- rhombohedral ScZnInO4 in #160, +3% shear, axes [0001] and [11-20]: DFT (LDA) E(ε) − E(0) 1.850 meV/atom, shearing stress 1.608 GPa
- tetragonal SnCO4 in #82, (001) biaxial strain, ε = -1.2%: DFT-PBE E(ε) − E(0) 0.584 meV/atom, average in-plane normal stress (+ tensile, − compressive) -0.463 GPa
- monoclinic Au3Ag4In5 in #8, (010) biaxial strain, ε = -2.25%: DFT (r2SCAN) average volume per atom 19.9 Å³ per atom
- LiCuAl2 in Fm-3m, on the lattice of LiPdAl2: DFT-PBEsol (remark: without LO-TO splitting) maximum zone-center phonon frequency (no LO-TO splitting) 413 cm^-1
- Y6ScInN8 in C2/m, +3.6% shear strain between [001] and [010]: DFT-PBE nearest-neighbor distance averaged over all atoms 2.372 Å, shortest N–X distance (X in the first shell) 2.306 Å, longest N bond length in the first coordination shell 2.478 Å
- InGaSe2 in P4/mmm: DFT (LDA) bulk elastic modulus 68 GPa
- tetragonal AuHF2 in #123: DFT-PBE average volume per atom 15.7 Å³ per atom
- fcc Ti: SCAN average volume per atom 17.2 Å³ per atom; vs experimental value: Ti (P63/mmc): volume = 17.66 Å³/atom (diffraction)
- cubic InI in #221: DFT-PBE bulk elastic modulus 18 GPa
- SrPtSb in P-6m2, +0.75% biaxial strain in the (0001) plane: PET-OMat-S (machine-learned potential) E(ε) − E(0) 1.417 meV/atom, average in-plane normal stress (+ tensile, − compressive) 1.129 GPa
- trigonal MgZn3O4 in #156, (10-10) biaxial strain, ε = -0.5%: rigid-ion Morse (force field) E(ε) − E(0) 0.263 meV/atom, average in-plane normal stress (+ tensile, − compressive) -0.716 GPa
- CaCu5-type ThNi5: DFT (r2SCAN) net spin moment 0.23 Bohr magnetons per atom